First-principles data

Crystal  Symmetry  System  Theory  Remark  ω_max(Γ) [1/cm]  lab value
Ga4PAsSb2  I-4, tetragonal  -  r2SCAN  without LO-TO splitting  341  -
strontium titanate (SrTiO3)  R-3, rhombohedral  (10-10) plane strained biaxially by +3%  r2SCAN  without LO-TO splitting  687  unstrained SrTiO3 (cubic perovskite, Pm-3m): highest zone-centre phonon 546.1 cm⁻¹ (single crystal, 300 K, FTIR reflectivity)
OsThH6  R-3m, rhombohedral  -  PBEsol+SOC  without LO-TO splitting  2045  -
LaCo3Pd2  Cmmm  -3% uniaxial strain along [010]  r2SCAN  without LO-TO splitting  287  -
Be3ZnSe4  P-43m  at 8 GPa  PBEsol  without LO-TO splitting  612  -
PtNi2Ge3  P4/mmm  -  PBEsol  without LO-TO splitting  197  -
Al4InSb5  Imm2, orthorhombic  -  r2SCAN  without LO-TO splitting  321  -
AlGaIn2O6  P-6m2, hexagonal  (0001) plane strained biaxially by +2.4%  PBEsol  without LO-TO splitting  734  -
NaCuC2  P4/mmm  -  HSE06  without LO-TO splitting  2047  -
YNb2Ge2  I4/mmm  on the lattice of YV2Ge2  PET-OMat-S (machine-learned potential)  without LO-TO splitting  344  -
Al2InYN4  I-4, tetragonal  (001) plane strained biaxially by +1.5%  PET-OMAD-S+D3(BJ) (machine-learned potential)  without LO-TO splitting  682  -
silver gallium telluride (AgGaTe2)  P-4m2, tetragonal  -  PET-OMAD-S (machine-learned potential)  without LO-TO splitting  212  -
copper selenophosphate (Cu3PSe4)  P-43m, cubic  under biaxial strain of +1% in the (001) plane, other dimensions fixed  r2SCAN  without LO-TO splitting  310  -
Zn5Hg3S5Se3  P3m1, trigonal  -  PET-OMAD-S (machine-learned potential)  without LO-TO splitting  321  -
NbBe5O6  C2/m, monoclinic  -  PBEsol  without LO-TO splitting  999  -
MgCd3Se4  R3m, rhombohedral  -  PBEsol  without LO-TO splitting  291  -
VWS3Se  P3m1, trigonal  (0001) plane strained biaxially by +1%  r2SCAN+D3(BJ)  without LO-TO splitting  433  -
BiSbO4  I41/a  -  MACE-MPA-0 (machine-learned potential)  without LO-TO splitting  679  BiSbO4 (C2/c): highest zone-centre phonon 783 cm⁻¹ (powder, Raman)
BaF2  P-62m  -  PBEsol  without LO-TO splitting  346  BaF2 (fluorite, Fm-3m): highest zone-centre phonon 240.9 cm⁻¹ (single crystal, 300 K, Raman spectroscopy)
SnCu2SiO6  Pmm2, orthorhombic  shear strain of +2.25% between the [100] and [010] directions  HISS  not the ground state; without LO-TO splitting  1030  -
fergusonite lutetium niobate  C2/c, monoclinic  (001) plane strained biaxially by +1%  PBEsol  without LO-TO splitting  793  -
Au2KPSe4  I222, orthorhombic  at 1.5 GPa  HSE06  without LO-TO splitting  445  -
GaBiO4  Cmmm  -  PBEsol+D3(BJ)  without LO-TO splitting  696  -
FeAu5  Cmmm  -  PBEsol  without LO-TO splitting  169  -
BiLi2NaI6  R3, rhombohedral  -  r2SCAN  without LO-TO splitting  202  -
NiCdC2O6  R-3, rhombohedral  -  r2SCAN  without LO-TO splitting  1419  -
Zn2CdBe2S5  R3m, rhombohedral  -  PBEsol  without LO-TO splitting  624  -
In2CdGeSbAs3  Cm, monoclinic  ε_[010] = +0.75%, uniaxial  PBEsol  doubtful: differences from other cells or methods may come from unequal k-meshes, smearings or other settings; without LO-TO splitting  248  -
MgBa2S2Br2  I4/mmm, tetragonal  under biaxial strain of +2% in the (100) plane, other dimensions fixed  r2SCAN  without LO-TO splitting  362  -
Rb4TeSeS4  Cm, monoclinic  lattice fixed to that of Cs4TeSeS4  PBEsol  without LO-TO splitting  351  -
SiSn  Cm, monoclinic  at 3 GPa  PET-OMat-S (machine-learned potential)  without LO-TO splitting  464  -
SrClBr  R-3m, rhombohedral  lattice fixed to that of BaClBr  PBEsol  without LO-TO splitting  153  -